Simulation summary

L10 PtZn, under biaxial strain of -0.5% in the (001) plane by DFT-PBE → lattice constant a 2.864 Å, lattice constant c 3.541 Å, crystal density 14.89 g/cc, mean nearest-neighbour (NN) spacing 2.690 Å, minimum distance from Pt to its nearest neighbors 2.690 Å, d_max from Pt to its first coordination shell 2.864 Å; vs measured: unstrained PtZn (P4/mmm): a = 2.864, c = 3.51 Å (diffraction)